DFT results

With DFT-PBE, we obtain for a (10-10) slab of wurtzite AlP (P63mc) (13.4 Å thick film) a calculated band gap Eg of 1.76 eV. As measured, bulk AlP (zincblende, F-43m) has a band gap of 2.45 eV (298 K, indirect).

Calculations on the (001) surface of clinopyroxene MgGeO3 (C2/c) (5.1 Å film) with HSEsol (remark: doubtful: the cells may differ in a second way, such as a distortion that only some of them made, so their differences needn't come from the stated change) yield a calculated lowest direct bandgap of 4.462 eV. When bulk MgGeO3 (Pbca) is measured, the optical gap is 5.68 eV (polycrystal, 295 K, diffuse reflectance).

With DFT-r2SCAN, we obtain for a (11-20) slab of trigonal Si5Sn (P3m1) (4.0 Å layer with hydrogen surface passivation) an E_vac − E_CBM of 2.92 eV.

Calculations on Cl substituting for Se in Sn2S3Se (P3m1) (1 in 4) with PBE+D3(BJ) (remark: doubtful) yield a ΔE_sub of -0.79 eV.

Calculations on SiGe7 (R3) with LAK yield a calculated band gap Eg of 0.00 eV.

Calculations on a (110) slab of cubic InLuNiZn (F-43m) (6.9 Å thick film) with PET-OMat-S (machine-learned potential) yield a surface energy σ of 0.94 J m⁻².

Calculations on a (11-20) slab of rhombohedral Al2Cu3Ni3 (R-3m) (6.1 Å thick film) with r²SCAN+rVV10 (remark: doubtful: it includes the strain energy of another functional's geometry) yield a surface energy σ of 2.11 J m⁻².

Calculations on an O atom occupying a S lattice site (O_S) in tetragonal FeIn2S4 (I41/amd) (1 of 16 replaced) with DFT-PBEsol yield a ΔE_sub of -0.96 eV.

Calculations on the (001) surface of Cd2P3I (C2/c) (7.4 Å film) with DFT-PBE yield an ionization energy of 4.73 eV.

Calculations on a (11-20) slab of CuPt-type AsGa2Sb (8.5 Å thick film) with DFT-PBE yield an average nearest-neighbor distance ⟨dNN⟩ of 2.534 Å, a geometric slab thickness excluding atomic radii of 7.264 Å and a minimum interatomic distance of 2.476 Å.

Calculations on spinel Cr2CuSe4 with DFT-PBE yield a magnetic moment of 0.74 μ_B/atom. In the lab, Cr2CuSe4 (Fd-3m) shows a saturation moment per atom of 0.706 μB (spinel, 4 K).

With DFT-PBEsol, we obtain for monoclinic GeHfO4 (P21/c) a cell volume per atom of 10.8 Å³/atom. Experiment gives GeHfO4 (I41/a) a volume of 10.34 Å³/atom (diffraction).

Calculations on a (110) slab of B2 CsI (6.4 Å thick film) with PBE+D3(BJ) yield an ionization energy of 4.99 eV. In experiments on CsI (Pm-3m), the ionisation energy is 6.45 eV (photoelectric threshold).

Calculations on a freestanding sheet of PtTe2 with DFT (LDA) yield an E_vac − E_CBM of 4.26 eV.

Calculations on trigonal Cd2Mg2SSe5Zn2 (P3m1) with r²SCAN+rVV10 yield an average electron effective mass of 0.17 mₑ.

Calculations on rhombohedral Li2MnO8V3 (R3) with DFT-PBEsol yield a largest single-site spin moment (m_max) of 4.028 μ_B.

Calculations on a (110) slab of cubic InN (8.9 Å thick film) with DFT-HSE06 yield a calculated lowest direct bandgap of 1.132 eV. Measurements on bulk InN (zincblende, F-43m) find a band gap of 0.61 eV (direct).

Calculations on a (001) slab of rutile GeO2 (7.3 Å thick film) with DFT-PBEsol yield an E_vac − E_CBM of 6.67 eV.

With DFT-PBE, we obtain for neutral Cu in an interstitial position (Cu_i) in triclinic O3SiZn (P-1) (supercell of 30 atoms) a calculated largest gap near EF of 1.606 eV and a calculated highest occupied to lowest unoccupied eigenvalue gap of 0.000 eV.

With DFT-PBE, we obtain for orthorhombic GeSi11 (Pmm2) a unit-cell parameter a of 3.883 Å, a lattice parameter b of 11.65 Å and a length of lattice vector c of 5.482 Å.

With PBE+U, we obtain for the (110) surface of chalcopyrite CuInS2 (I-42d) (7.9 Å film) (remark: doubtful: it includes the strain energy of another functional's geometry) a surface energy σ of 0.41 J m⁻².

With DFT-PBE, we obtain for a (0001) slab of rhombohedral AlO3V (R-3) (13.6 Å thick film) (remark: doubtful: it includes the strain energy of another functional's geometry) a surface energy σ of 1.64 J m⁻².

Calculations on the (100) surface of Ag2GeO3 (Pmmn) (4.6 Å film) with DFT-PBE yield an average DOS within approximately ±0.2 eV of the Fermi level of 0.471 states/eV per atom.

Calculations on a freestanding sheet of orthorhombic GeSe2Sn (Pmc21) (layer count 1) with rSCAN (remark: doubtful: it includes the strain energy of another functional's geometry) yield a heat of formation of -0.23 eV per atom.

With PBE+U, we obtain for a neutral Sr-site vacancy (V_Sr) in cubic O3SrTi (supercell of 35 atoms) a largest single-site spin moment (m_max) of 0.120 μ_B.

Calculations on a (11-20) slab of rhombohedral Ag2Al5 (R-3m) (5.7 Å thick film) with SevenNet-0 (machine-learned potential) yield a surface energy σ of 0.76 J m⁻².

Calculations on a (100) slab of monoclinic Mg4S5Zn (C2/m) (5.3 Å thick film) with DFT-PBE yield a surface energy σ of 0.95 J m⁻².

With PET-OMAD-S (machine-learned potential), we obtain for monoclinic AlHg2In3Se8 (C2) a Hill shear modulus of 16.20 GPa, an aggregate Young's modulus Y (VRH) of 41.22 GPa, a maximum zone-centre vibrational frequency of the computational cell of 357.5 cm⁻¹, a mixing enthalpy with respect to I-4 HgIn2Se4 and I-4 HgAl2Se4 of 1.792 meV atom⁻¹, a νH of 0.272 and a vL (polycrystal) of 2.915 km/s.

With DFT-PBEsol, we obtain for a Br atom occupying a Se lattice site (Br_Se) (8-fold site) in orthorhombic Cu3Se2 (Cmm2) (1 of 12 replaced) a ΔE_sub of 0.08 eV.

With DFT (LDA), we obtain for a (001) slab of C54 Ge2Ti (11.0 Å thick film) an average DOS within approximately ±0.2 eV of the Fermi level of 0.775 states/eV per atom.

Calculations on monoclinic Bi2InSbSe6 (Cm) with PBE+D3(BJ) yield an orientationally averaged effective hole mass (harmonic average) of 0.470 mₑ.

With PBE+D3(BJ), we obtain for a (110) slab of CaO (6.8 Å thick film) an ionization energy of 3.70 eV.